Calculated properties

Cd2Mn3O8 (P63mc, #186), nitrogen substituting for oxygen (next to 3 Mn), 1 in every 16 substituted by HSE06 (remark: doubtful) → calculated largest gap near EF 1.000 eV, calculated energy gap between occupied and unoccupied states 1.000 eV, net magnetic moment of the simulation cell (spin only) 17 μB, maximum site-projected spin moment 3.045 μB
CSiO4 (C2221, #20) by r2SCAN → average electron effective mass 0.55 m₀
CuO (P42/mmc), (101) surface, 12.8 Å film by PBE → calculated band gap 0.00 eV
ZnSiO3 (Ibam) by MACE-MPA-0 (machine-learned potential) → mean atomic volume 14.5 Å³ per atom [measured: ZnSiO3 (C2/c): volume 11.05 Å³/atom (diffraction)]
Co2PdNi (Pmmm, #47) by r2SCAN → density of electronic states g(E) within roughly 0.2 eV on either side of the Fermi level 0.833 states/eV per atom, average electron speed at the Fermi level 3.370 10⁵ m/s, spin polarization near EF -70.05 %, maximum site-projected spin moment 2.000 μB
ordered AlP0.5As0.5 (Cm, #8), (010) facet, 7.9 Å slab by r2SCAN (remark: doubtful: it includes the strain energy of another functional's geometry) → surface energy 0.92 J m⁻²
calcite-type iron(III) borate, silicon substituting for boron, dopant: Si, 12.5% by r2SCAN (remark: not the ground state; doubtful: two programs disagree under PBEsol) → density of electronic states g(E) within roughly 0.4 eV on either side of the Fermi level 0.359 states/eV per atom, spin polarization near EF -99.98 %
CuPt-ordered AlGaAs2 (R3m), (11-20) surface, 6.1 Å film by HSE06@PBE → E_vac − E_CBM 4.63 eV
Hf3S5Se (R3), sheet, 1 layer by PBE+D3(BJ) → ionization potential (IP) 6.15 eV
ordered Sn0.5Si0.5O2 (I41/amd, #141), neutral tin monovacancy, 36-atom simulation cell, with respect to the elemental phases by LDA (remark: doubtful) → ΔEf 12.57 eV
ordered Ge1.5Si1.5N4 (R-3m, #166), neutral silicon on the germanium site, 28-atom simulation cell, with respect to the elemental phases by LAK (remark: doubtful: it includes the strain energy of another functional's geometry) → ΔEf -2.44 eV
V2TaAsS6 (Cm, #8), sheet, 1-layer-thick film by PET-OMAD-S (machine-learned potential) (remark: doubtful: it includes the strain energy of another functional's geometry) → ΔEf -0.75 eV atom⁻¹
ordered In0.4Ga0.6P0.2As0.8 (I-4m2, #119), (100) facet, 4.1 Å slab by TPSS (remark: doubtful: it includes the strain energy of another functional's geometry) → surface energy 0.42 J m⁻²
ordered PbHf0.5Ti0.5O3 (P4mm, #99), gallium substituting for lead, 1 in every 6 substituted by HSE06 → calculated energy gap between occupied and unoccupied states 1.849 eV, net magnetic moment of the simulation cell (spin only) 1 μB, maximum site-projected spin moment 0.169 μB
Bi2InSbTe6 (Cm, #8), sheet, 1-layer-thick film by r2SCAN+D3(BJ) → calculated minimum direct band gap 1.067 eV
InGa2P3 (Cmc21, #36), (110) facet, 11.6 Å slab by r2SCAN → ionization potential (IP) 5.59 eV
CaH2O2 (P-3m1, #164), sheet, 2L by PBE+D3(BJ) → cleavage energy Ecl 0.51 J m⁻²
greenockite (cadmium monosulfide), arsenic substituting for sulfur, -0.8% equibiaxial strain parallel to (0001), As doping level 12.5% by PBE → lattice parameter a 4.167 angstrom, unit-cell parameter c 7.002 angstrom, average nearest-neighbor distance at the 4-coordinate dopant site 2.618 angstrom, per-atom volume change ΔV/V0 1.726 %
CdZnSe2 (P3m1), (11-20) surface, 8.3 Å film by PBEsol → average nearest-neighbour interatomic distance 2.451 angstrom, distance between the top and bottom atomic planes of the slab 6.897 angstrom, smallest interatomic separation 2.372 angstrom
ordered W0.5Mo0.5S1.5Se0.5 (P3m1, #156), rhenium substituting for molybdenum, 1 in every 4 substituted by MS2 (remark: doubtful: it includes the strain energy of another functional's geometry) → ΔE_sub 1.99 eV
ordered Ga0.8Al0.2Sb (R3m, #160) by SevenNet-l3i5+D3(BJ) (machine-learned potential) → mean atomic volume 27.9 Å³ per atom
tantalum trialuminide (TaAl3), (100) film, film thickness ~8 Å by PBE → density of electronic states g(E) within roughly 0.2 eV on either side of the Fermi level 0.522 states/eV per atom
LiScTe2 (R3m, #160), (11-20) facet, 9.2 Å slab by PBE → calculated band gap 0.83 eV
PbSi5Ge6 (P3m1), Bi substituting for Ge (site 2 of 6), 1 in 18 by AM05 (remark: doubtful: it includes the strain energy of another functional's geometry) → ΔE_sub 1.32 eV
Hf3Se2S4, sheet by PET-MAD-S 1.6 (machine-learned potential) (remark: doubtful: the cell and its end members may not have kept one structure) → mixing enthalpy ΔH_mix with respect to HfSe2 and HfS2 in the same 2D structure 2.556 meV per atom
TiVO4 (Cmmm, #65), (100) facet, 13.0 Å slab by PBE → density of electronic states g(E) within roughly 0.2 eV on either side of the Fermi level 0.273 states/eV per atom, spin polarization near EF 99.02 %, maximum site-projected spin moment 0.717 μB
ordered In0.2Ga0.8As0.8Sb0.2 (R3m, #160), (11-20) facet, 6.2 Å slab by PBEsol → ionization potential (IP) 4.90 eV
Rh2O3(II)-type diindium trioxide, (010) facet, 8.3 Å slab by r2SCAN → E_vac − E_CBM 5.74 eV [measured: In2O3 (Ia-3): electron affinity 4.5 eV]
PbSi2Ge3 (Imm2, #44), (010) facet, 18.3 Å slab by PBEsol → average nearest-neighbour interatomic distance 2.459 angstrom, distance between the top and bottom atomic planes of the slab 17.59 angstrom, smallest interatomic separation 2.377 angstrom
disodium metasilicate (Na2SiO3) (Cm, #8), neutral silicon monovacancy, 36-atom host supercell by MS2 → net magnetic moment of the simulation cell (spin only) 2 μB, maximum site-projected spin moment 0.841 μB
PtSe (P42/m, #84) by PBEsol → mean atomic volume 19.5 Å³ per atom
Ta2WSi6 (C222, #21), (001) facet, 6.6 Å slab by PBE → average nearest-neighbour interatomic distance 2.580 angstrom, distance between the top and bottom atomic planes of the slab 4.516 angstrom, smallest interatomic separation 2.539 angstrom